Computed values

| crystal | space group | theory | atomic volume [Å^3/atom] | experiment |
|---|---|---|---|---|
| Hf8C5 (hafnium carbide) | R-3m | GGA-PBEsol | 15 | - |
| Re3Ni | P63/mmc | PET-OMat-S (machine-learned potential) | 14 | - |
| Hf2Te2H3F | Fmmm | GGA-PBE | 22 | - |
| corundum divanadium trioxide | R-3c | GGA-PBEsol | 9 | volume 9.91 Å³/atom (diffraction) |
| ScLaPd2Sb4 (scandium lanthanum palladium antimonide) | P4mm | MACE-MPA-0 (machine-learned potential) | 24 | - |
| SnSi3C4 | P-43m | PET-OMat-S (machine-learned potential) | 12 | - |
| palladium | - | GGA-PBEsol | 15 | volume 14.71 Å³/atom (diffraction) |
| face-centered cubic actinium | - | r2SCAN+D3(BJ)-ATM | 43 | - |
| Si2GeC | P-4m2 | PET-OMat-S (machine-learned potential) | 15 | - |
| GaAlO3 (gallium aluminum oxide) | R-3 | GGA-PBEsol | 9 | - |
| ScGa2Al3N6 (scandium gallium aluminum nitride) | Cm | DFT-LDA | 11 | - |
| ordered Cd0.5Hg0.5SbS2Cl | Pmn21 | GGA-PBE | 25 | - |